DFT results

compound	symmetry	case	method	remark	calculated Eg [eV]	measured
Hf₂ZrNbO₈	P-4m2	+2.4% (001) biaxial strain	GGA-PBEsol	-	0.00	-
AgV₂Sb₃	P-4m2	in the AgHf₂Sb₃ lattice	GGA-PBEsol	-	0.00	-
ScInGaN₃	Cm	-	GGA-PBE	-	1.44	-
TaNb₂Co₈Ni	Pmm2	-	GGA-PBE	-	0.00	-
BAlN₂	P-4m2	-1% (001) biaxial strain	GW (G₀W₀@PBEsol)	-	4.60	-
LaSi₂TaO₈	I-4m2	-	PBE0@PBE	-	5.70	-
SbTaC₂	P6₃mc	-	LAK	-	0.00	-
Cd₃SSe₂	P-3m1	under an applied pressure of 3 GPa	DFT-LDA	-	0.00	-
ScSbSe₂Te	-	ultrathin sheet, +0.5% in-plane biaxial strain	HSE	-	1.12	-
Ni₄GeSi₃	Pm	uniaxial strain ε = +1% along [010]	PW91	-	0.00	-
cubic SrF2	Fm-3m	-	GGA-PBEsol	-	6.60	-
zinc-blende AlN	-	+1.6% (001) biaxial strain	GW (G₀W₀@PBE)	-	4.44	unstrained AlN (zincblende, F-43m): band gap 5.34 eV
Nb₂W₂S₄Te₃Se	-	ultrathin sheet	r²SCAN	-	0.00	-
SrPbBr₄	P4/nmm	-	HSE06@PBE	-	3.53	-
WSbI	P-6m2	under an applied pressure of 3 GPa	DFT-LDA	-	0.00	-
Mn	Fm-3m	-	rev-vdW-DF2	-	0.00	Mn (P4132): band gap 0 eV (a metal, no gap)
SnSi₃O₈	C2	-3.6% (001) biaxial strain, out-of-plane dimension fixed	GGA-PBEsol	-	3.44	-
In₂GaP₃	Imm2	ε = +1.6% along [010], all other strain components zero	r²SCAN	-	1.20	-
Zn₂SnGeO₆	R3	-0.8% (0001) biaxial strain	vdW-DF-cx	-	1.47	-
ScPb₂NbO₆	Pmm2	+4.5% shear, axes [010] and [001]	GGA-PBE	doubtful: the cells may differ in a second way, such as a distortion that only some of them made, so their differences needn't come from the stated change	2.46	unstrained ScPb2NbO6 (alloy, Pm-3m): band gap 3.2 eV (optical absorption edge)
2H-SiC	P63mc	-	HSE06@PBE	-	3.20	band gap 3.3 eV (2H)
GeSnO₄	P2₁	-	HSE06@PBE	-	4.04	-
NbSeI₂	-	ultrathin sheet	HSE	-	1.38	-
MgZnO₂	Pmmn	uniaxial strain ε = +3.6% along [001]	HSEsol	-	3.56	MgZnO2 (alloy, P63mc): band gap 4.5 eV (film)